First-principles data

| compound | space group | system | expt. | functional | remark | result |
|---|---|---|---|---|---|---|
| Mg2AgZn2Hg | C2/m | - | - | HSEsol | - | cell volume per atom 18.0 A^3/atom |
| Mo2 Nb1 Ta1 W4 | No. 115 | - | - | HSE06 | - | calculated Eg 0.00 eV |
| GeSiO3 | R-3 | - | - | HSE06 | without LO-TO splitting | highest Γ-point phonon frequency 824 cm-1 |
| Ga1 In1 S1 Se2 | No. 9 | biaxial ε∥ = -0.5%, (010) plane | - | HISS | - | calculated Eg 2.53 eV |
| Ac1 Cs1 S2 | No. 194 | - | - | HSE06 | - | calculated Eg 3.70 eV |
| C1 V2 | No. 164 | under uniaxial strain of +2.4% in the [11-20] direction | - | GFN1-xTB (tight binding) | - | lowest zone-center optical phonon frequency (negative if imaginary) 144.8 cm-1 |
| Na2ClI | I-42d | - | - | WC | - | calculated Eg 3.74 eV |
| B2 Cu2 S3 Se1 | No. 5 | - | - | PET-OMat-S (machine-learned potential) | without LO-TO splitting | highest Γ-point phonon frequency 631 cm-1 |
| Hg1 Mg3 Se3 Te1 | No. 156 | - | - | PET-OMat-S+D3(BJ) (machine-learned potential) | - | lowest zone-center optical phonon frequency (negative if imaginary) 20.60 cm-1 |
| BaSr2CaSe2S2 | P2/m | - | - | PBEsol | - | mean high-frequency relative permittivity 5.289; zero-frequency electronic refractive index (directional average) 2.300 |
| InGaZnO4 | R3m | -3% biaxial strain in the (11-20) plane | - | r2SCAN | - | cell volume per atom 11.4 A^3/atom |
| Ge4 Ni2 Pd1 | No. 166 | - | - | r2SCAN | - | enthalpy of formation -0.23 eV atom⁻¹ |
| CsLaLuF7 | Amm2 | - | - | HSE06 | - | calculated Eg 8.36 eV |
| Ca1 H1 N1 | No. 62 | - | - | PBEsol | - | calculated Eg 2.02 eV |
| indium(II) telluride | No. 160 | - | InTe (Fm-3m): volume 29.22 Å³/atom (diffraction) | rev-vdW-DF2 | - | cell volume per atom 36.1 A^3/atom |
| L12 CrPd3 | Pm-3m | - | - | PBEsol+DMFT | not the ground state | long-time d-shell moment in the paramagnet (maximum over sites) 4.282 μ_B; largest instantaneous d-shell magnetic moment 4.379 μ_B |